## delafossite YCuO2 (R-3m, #166), missing oxygen atom
r2SCAN with HSE06 band edges results
remark: further charges may be stable
spectral width of the emission at T = 300 K (e⁻ capture, initial q = +1): 0.49 eV

## hexagonal La2O3 (P-3m1), Al on La's site next to interstitial H
r²SCAN results
association energy for Al_La^{×} + H_i^{•} → (Al_La-H_i)^{•} (energy released on pairing): 0.87 eV
association energy for Al_La^{×} + H_i′ → (Al_La-H_i)′ (energy released on pairing): 0.32 eV

## Tl2Sn(BO3)2 (R-3m, #166)
r2SCAN+rVV10 results
calculated min. direct gap: 3.60 eV
calculated E_g^SOC: 3.61 eV

## SrCo2As2 (I4/mmm), neutral Co vacancy, Co-rich
r²SCAN results
E_f (unrelaxed): 0.60 eV
Δμ_tot: 1.5 μ_B

## magnesium oxide, missing magnesium atom next to oxygen-site fluorine
HSE06 results
(+/2+) charge transition level above the VBM: 0.01 eV
(+/2+) charge transition level below the CBM: 6.53 eV
(0/+) charge transition level above the VBM: 0.30 eV
donor ionization energy (0/+): 6.25 eV
acceptor ionization energy (-/0): 0.75 eV
(-/0) charge transition level below the CBM: 5.79 eV

## Na2Ge3P3 (C2/m, #12), phosphorus-site sulfur, site 4i at 0.25 0 0.8
r2SCAN with HSE06 band edges results
remark: further charges may be stable
number of unpaired electrons per defect of charge +1: 0.00
number of unpaired electrons per defect of charge 0: 1

## calcium silver arsenide CaAgAs (P-62m, #189), (10-10) surface, outermost layer Ag, subsurface As and, on the other side, outermost layer CaAgAs, subsurface Ag
r²SCAN results
surface energy averaged over both terminations: 1.02 J/m²
azimuthally averaged mean surface stress (tensile > 0): 0.1 N/m

## lithium praseodymium germanide Li2Pr2Ge3 (Cmcm, #63), neutral missing lithium atom, Li-rich
r²SCAN results
E_f (unrelaxed): 1.45 eV

## beta-gallium oxide (C2/m, #12), oxygen-site sulfur next to oxygen-site fluorine
HSE06 results
remark: shallow levels aren't counted
most negative stable charge state: 1 e

## (10-17) Li16Ta2ON8 surface (R-3, #148), outermost layer N (out of LiTaN2), subsurface Li, half a layer of Li, half a layer of Li, N, LiTaN (out of LiTaN2) and 2 Li, from the bulk band edges
r²SCAN results
ionization potential: 4.45 eV

## Ba3Fe2O5Te (P4/mmm), (001) surface, ending in half a plane of Te over Ba
r²SCAN results
half the trace of the surface stress tensor (tensile positive): 0.0 N/m

## BaMoO4 (P21/m), O vacancy, site 2e at 0.8 0.25 0.79, in the growth that favours it most
r2SCAN with HSE06 band edges results
remark: further charges may be stable
E_f(q = +2, E_F = E_VBM): -5.55 eV
E_f(q = +1, E_F = E_VBM): -2.67 eV
E_f(q = 0, E_F = E_VBM): 2.35 eV

## (Y0.75Gd0.25)2O3 (Ia-3, #206), substitutionally disordered alloy
HSE06 results
calculated band gap: 5.50 eV

## lanthanum magnesium niobium nitride LaMg2NbN4 (Pmn2_1, #31), magnesium on the lanthanum site
r2SCAN with HSE06 band edges results
remark: further charges may be stable
number of unpaired electrons per defect of charge 0: 1
number of unpaired electrons per defect of charge -1: 0.00

## Ca5SeS4 (C2/m, #12), selenium-site nitrogen
r2SCAN with HSE06 band edges results
spectral width of the emission at T = 300 K (e⁻ capture, initial q = 0): 0.52 eV

## barium lanthanum platinum oxide BaLa2PtO5 (P4/mbm, #127), barium on the lanthanum site
r2SCAN with HSE06 band edges results
remark: further charges may be stable
number of unpaired electrons per defect of charge 0: 1
number of unpaired electrons per defect of charge -1: 0.00

## Ag3NSeO3 (R3c), N on O's site, in equilibrium with the phases into which the crystal would decompose
r2SCAN with HSE06 band edges results
formation energy with the Fermi level at midgap: 2.42 eV

## Co-Pd-Pt compound CoPd2Pt2 (I4/mmm, #139), (001) surface, outermost layer Pd, subsurface Pt
r²SCAN results
outward displacement of the outermost Pd atoms relative to the slab centre: -0.04 Å

## Mg-Pd-Cu compound MgPd4Cu3 (P4/mmm, #123), (101) surface, outermost layer half a layer of MgCu, subsurface 2 Pd
r²SCAN results
electron work function: 4.22 eV

## barium magnesium hafnium selenide Ba2MgHfSe5 (Cmc2_1, #36), (010) surface, outermost layer half a layer of Se, subsurface Mg
r2SCAN+rVV10 results
surface energy per unit area: 0.64 J/m²

## YTi0.25V0.75O3 (Pnma, #62), substitutionally disordered alloy
r2SCAN+U results
mean first-shell distance R for Ti–O pairs: 1.97 Å
mean first-shell distance R for V–O pairs: 2.04 Å

## (100) tetragonal strontium stannate surface (I4/mcm, #140), outermost layer O, subsurface SrSnO, from the bulk band edges
HSE06 results
ionization potential: 7.59 eV
experiment: SrSnO3 (Pnma): ionisation energy 7.923 eV (film, 11 nm, in situ UPS)

## magnesium beryllium tin arsenide MgBeSn2As4 (I-4, #82), beryllium-site aluminum, in the growth that favours it most
r2SCAN+rVV10 with HSE06 band edges results
formation energy with the Fermi level at midgap: 0.05 eV

## defect-spinel aluminum sulfide, sulfur-site phosphorus, site 16h at 0 0.02 0.41
r2SCAN with HSE06 band edges results
remark: further charges may be stable
acceptor ionization energy (-/0): 0.68 eV
(-/0) charge transition level below the CBM: 1.91 eV